We ran PBEsol on the point defect Al_Si (10-fold site) in ordered Zr0.5Ti0.5GeSi in C2 (doped with 12.5% aluminum) and found that its density of states within about 0.4 eV of the Fermi level is 0.392 states/eV per atom.
When the (11-20) surface of ScAlN2 in P3m1 (5.0 Å film) is calculated with PBEsol, the ionization potential is 4.34 eV.
We ran PET-OMat-S (machine-learned potential) on the point defect B_Ga in ordered Ga0.25Al0.75N in P3m1 (1/4 substitution) and found that its substitution energy is 0.23 eV.
When the (111) surface of Cu2O (Pn-3m) is measured, the ionisation energy is 5.54 eV (cuprite, simple cubic, (111) face, 300 K, photoemission with 6 eV laser light). We ran PBE0+D3(BJ) on the (111) surface of Cu2O in Pn-3m (12.2 Å film) and found that its ionization potential is 5.75 eV.
In experiments on Na3Bi (P63/mmc), the formation enthalpy is -190.5 kJ/mol. We ran LDA on cubic sodium bismuthide (remark: doubtful: it includes the strain energy of another functional's geometry) and found that its formation energy is -0.43 eV per atom.
When rhombohedral Sb in R-3m is calculated with PBEsol, the density of states within about 0.4 eV of the Fermi level is 0.190 states/eV per atom.
When the neutral point defect Va_Ti in tetragonal PTO (30-atom supercell) is calculated with PBEsol, the theoretical widest gap near the Fermi level is 1.435 eV and the theoretical gap between filled and empty levels is 0.000 eV.
We ran vdW-DF2 on BiCrS2Br2 in Pmm2 and found that its net magnetic moment is 0.50 μB per atom.
We ran HSE06@PBE on the ordered CdS0.5Se0.25Te0.25(010) surface in Cm (8.6 Å thin film) and found that its theoretical band gap is 2.28 eV.
When ordered W0.5Mo0.5Te2 in P-6m2 is calculated with optB88-vdW, the theoretical widest gap near the Fermi level is 0.748 eV and the theoretical gap between filled and empty levels is 0.748 eV.
We ran r2SCAN+rVV10 on ordered AlP0.75Sb0.25 in R3m and found that its theoretical widest gap near the Fermi level is 0.375 eV and its theoretical gap between filled and empty levels is 0.375 eV.
When In6P2As3Sb in Cm is calculated with PET-MAD-S 1.6 (machine-learned potential), the bulk modulus is 57 GPa.
When the (100) surface of ZrGeSb in P4/nmm (3.8 Å film) is calculated with PBEsol (remark: doubtful), the density of states within about 0.2 eV of the Fermi level is 0.747 states/eV per atom.
When the GaAlNP(11-20) surface in R3m (7.1 Å thin film) is calculated with PBE, the surface energy is 0.50 J/m².
We ran PBEsol on the neutral point defect Va_Si in Zr3Si3N8 in R3 (relative to the pure elements, supercell of 28 atoms) and found that its formation energy is 6.68 eV.
When the tetragonal silicon disulfide(110) surface (8.0 Å thin film) is calculated with PBEsol, the theoretical band gap is 2.33 eV.
When the LaFe2AsN(100) surface in Cmcm (3.8 Å thin film) is calculated with BLYP (remark: doubtful), the theoretical band gap is 0.00 eV.
When the point defect Fe_Ge (site 1 of 2) in ordered Ge0.5Si0.5O2 in Pmmm (doped with 25% iron) is calculated with HSEsol, the theoretical widest gap near the Fermi level is 1.786 eV, the theoretical gap between filled and empty levels is 1.786 eV, the net spin moment of the cell is 2 μB and the largest spin moment on one atom is 1.811 μB.
We ran PET-OMat-S (machine-learned potential) on Si5C3 in P-43m and found that its volume is 12.7 Å³ per atom.
When IrMoO5 in Amm2 is calculated with PET-OMAD-S (machine-learned potential), the shear modulus (Hill average) is 81.40 GPa, the Young's modulus (Hill average) is 214.9 GPa, the Poisson's ratio (Hill average) is 0.320, the longitudinal speed of sound in a polycrystal is 6.750 km/s, the transverse speed of sound in a polycrystal is 3.472 km/s and the elastic Debye temperature is 493.2 K.
We ran PBE+D3(BJ) on a sheet of In6TeSSe4 in Cm (2 layers) and found that its mean distance to the nearest neighbour is 2.679 Å, its height between the outermost atoms is 25.54 Å and its mean spacing of the layers is 13.33 Å.
We ran LDA on Ba2Sr2BiSb in Imm2 and found that its density of states within about 0.4 eV of the Fermi level is 0.527 states/eV per atom, its energy of mixing from Ba4BiSb and Sr4BiSb in the I4mm structure is 17.85 meV/atom and its highest zone-centre vibration of the computed cell is 115.2 cm⁻¹.
We ran PBE on the face-centered cubic ruthenium(111) surface (6.5 Å thin film) and found that its density of states within about 0.2 eV of the Fermi level is 0.966 states/eV per atom.
When the ordered PtGe0.5Si0.5(100) surface in Pmn21 (7.3 Å thin film) is calculated with SevenNet-l3i5 (machine-learned potential), the surface energy is 1.08 J/m².
When the neutral point defect Va_Tl in Ti6AlTlN2 in Fm-3m (40-atom supercell) is calculated with LDA (remark: doubtful: the average over energy may be far from the value at the Fermi level itself, and can even change the other way), the density of states within about 0.4 eV of the Fermi level is 0.946 states/eV per atom.
We ran revPBE on a two-dimensional structure of HfSn2S6 and found that its theoretical band gap is 1.11 eV.
When the (11-20) surface of ZnSiN2 in P3m1 (7.6 Å film) is calculated with HSEsol, the ionization potential is 5.97 eV.
When a two-dimensional structure of ordered FeSe0.5Te0.5 in P4/nmm (2L) is calculated with PBE+D3(BJ), the mean distance to the nearest neighbour is 2.439 Å, the height between the outermost atoms is 9.643 Å and the mean spacing of the layers is 6.298 Å.
When ordered Ba0.5Ca0.5Zr0.5Ti0.5O3 in F-43m is calculated with SevenNet-0 (machine-learned potential), the highest zone-centre vibration of the computed cell is 804.7 cm⁻¹.
When the neutral point defect P_As (site 2 of 5) in In6PAs5 in P3m1 (relative to the pure elements, supercell of 36 atoms) is calculated with PET-MAD-S 1.6 (machine-learned potential), the formation energy is 0.02 eV.
When a neutral S-on-Se antisite in a sheet of WSSe (36-atom cell) is calculated with PBE (remark: doubtful), the ionization potential is 5.80 eV.
We ran PBEsol on the V2HfSi(110) surface in Fm-3m (4.3 Å thin film) (remark: doubtful) and found that its density of states within about 0.2 eV of the Fermi level is 1.108 states/eV per atom.